Calculated properties

formula, symmetry, case, functional, remark, result, lab value
(010)-oriented monoclinic MgZn2S3 surface, "Cc, no. 9", film thickness 5.7 Å, PBEsol, -, ionization potential 5.68 eV, -
(001)-oriented scheelite-type HfSiO4 surface, -, film thickness 7.9 Å, PBE, -, surface energy 0.89 J/m², -
Heusler VMn2Al, Fm-3m, "(110) surface, 4.1 Å film", PBEsol, doubtful, work function 4.64 eV, -
NiAs-type CrSb, -, -, LDA, doubtful: it includes the strain energy of another functional's geometry, energy of formation 0.31 eV per atom, "formation enthalpy -6 kJ/mol (give or take 0.028, at 298 K, by direct synthesis calorimetry)"
monoclinic InGa5Te6, "Cm, no. 8", -, LDA, doubtful: it includes the strain energy of another functional's geometry, energy of formation -0.29 eV per atom, -
monoclinic GeSi4C, "Cm, no. 8", -, PBEsol, -, density of states within about 0.2 eV of the Fermi level 0.079 states/eV per atom, -
(100)-oriented tetragonal Sr2HfSnO6 surface, "I4/m, no. 87", film thickness 5.7 Å, revPBE, -, calculated band gap 3.13 eV, -
Ni3Al5, P4/mmm, -, PBEsol, -, lattice constant a 3.839 Å; lattice constant c 6.910 Å, -
(111)-oriented face-centered cubic Ni surface, -, film thickness 4.0 Å, MACE-MPA-0 (machine-learned potential), -, surface energy 1.88 J/m², Ni (Fm-3m): mean surface energy 2.28 J/m² (solid-vapor surface)
trigonal Ga3Al3PAs5, "P3m1, no. 156", "Sn-for-As substitution (SnAs) (site 5 of 5), 20% Sn doping", PBEsol, doubtful, net spin moment of the cell 0.279 μB; largest spin moment on one atom 0.157 μB, -
monoclinic Hf2TiC3, "P2/m, no. 10", "Mo-for-Ti substitution (MoTi), substituted fraction x = 1/4", PBE, doubtful: it includes the strain energy of another functional's geometry, substitution energy 1.40 eV, -
monoclinic HfZrO4, "P21/m, no. 11", "neutral Hf on the Zr site (HfZr), 24-atom simulation cell", PBE, -, mean outward shift of the defect site's first shell of neighbours -0.014 Å; largest shift of a host atom 0.016 Å, -